Simulation summary

| compound | space group | system | expt. | theory | remark | result |
|---|---|---|---|---|---|---|
| TlCuThSe3 | Cmcm | - | - | r2SCAN and r2SCAN+rVV10 | - | ε(0) 18.6 |
| ScNiGa2 | Cmcm | - | - | DFT-r2SCAN | - | root-mean-square displacement of Sc along one axis at 298 K 0.080 Å; root-mean-square displacement of Ni along one axis at 298 K 0.077 Å; root-mean-square displacement of Ga along one axis at 298 K 0.079 Å |
| B-type scandium oxide | C2/m | T = 600 K | - | DFT-r2SCAN | - | lattice thermal conductivity (κl) along [100] 3.1 W/mK; κ_lat (b axis) 4.2 W/mK; κL,c 3.1 W/mK |
| NaEr(PO4)F | C2/m | - | volume 11.95 Å³/atom (diffraction) | DFT-r2SCAN | - | average volume per atom 11.7 Å³/atom |
| Zn2In2S5 | R3m | T = 300 K | - | r2SCAN+rVV10 | - | median heat-carrier speed in the most thermally conductive direction 1.6 km/s; median heat-carrier lifetime in the most thermally conductive direction 9.2 ps |
| LaAu | Cmcm | - | - | DFT-r2SCAN | - | upper limit of the phonon spectrum 123 cm⁻¹; mean phonon frequency 79 cm⁻¹; ΘD from the first moment of the phonon DOS 151 K; width of the largest phonon bandgap 0 cm⁻¹; zero-point vibrational energy (ZPVE) 14.6 meV atom⁻¹; constant-volume specific heat capacity at 298 K 0.147 J g⁻¹ K⁻¹ |
| Cu2AuAsSe4 | I-42m | p-type carriers | - | r2SCAN+SOC | The undoped crystal's own electrons and holes change the coefficient by 10 μV/K or more up to 10²¹ per cm³ at 300 K, up to 10²¹ at 600 K and up to 10²¹ at 900 K, and the second set's often at heavier doping and lower temperature too. Those values hang on the overlap, and on giving electrons and holes the same relaxation time. r2SCAN can close a real gap | maximum PF/τ at 300 K 5.9 ×10¹⁰ W/(m K² s); maximum PF/τ at 600 K 21 ×10¹⁰ W/(m K² s); maximum PF/τ at 900 K 31 ×10¹⁰ W/(m K² s) |
| La3AgGeTe7 | P63 | - | - | r2SCAN+rVV10 | - | vibrational free energy F_vib at T = 50 K 18 meV atom⁻¹; vibrational free energy F_vib at T = 100 K 11 meV atom⁻¹; vibrational free energy F_vib at T = 200 K -19 meV atom⁻¹; vibrational free energy F_vib at T = 298 K -60 meV atom⁻¹; vibrational free energy F_vib at T = 600 K -231 meV atom⁻¹; vibrational free energy F_vib at T = 1000 K -518 meV atom⁻¹ |
| Pt7Sb | Fm-3m | - | - | PBEsol+SOC | - | phonon energy ħω below which 50% of the resistivity ρ(77 K) arises 8.5 meV |
| CsSb2F7 | C2/c | p-type carriers | - | HSE06+SOC | - | Seebeck coefficient α for a doping density of 1e+18/cm³ at 300 K 618 μV K⁻¹; Seebeck coefficient α for a doping density of 1e+19/cm³ at 300 K 420 μV K⁻¹; Seebeck coefficient α for a doping density of 1e+20/cm³ at 300 K 227 μV K⁻¹; Seebeck coefficient α for a doping density of 1e+21/cm³ at 300 K 62 μV K⁻¹ |
| YNbRh2Bi2 | Pmn21 | - | - | DFT-r2SCAN | signs depend on the cell's orientation | second-harmonic generation coefficient d31 220 pm/V; second-harmonic generation coefficient d32 -175 pm/V; second-harmonic generation coefficient d33 -28.5 pm/V |
| GaNbF6 | R-3 | conduction electrons | - | r2SCAN+SOC | The electrons are so heavy that they may hop rather than move in bands, which the calculation assumes | Seebeck coefficient α for a doping density of 1e+18/cm³ at 600 K -842 μV K⁻¹; Seebeck coefficient α for a doping density of 1e+19/cm³ at 600 K -643 μV K⁻¹; Seebeck coefficient α for a doping density of 1e+20/cm³ at 600 K -445 μV K⁻¹; Seebeck coefficient α for a doping density of 1e+21/cm³ at 600 K -246 μV K⁻¹ |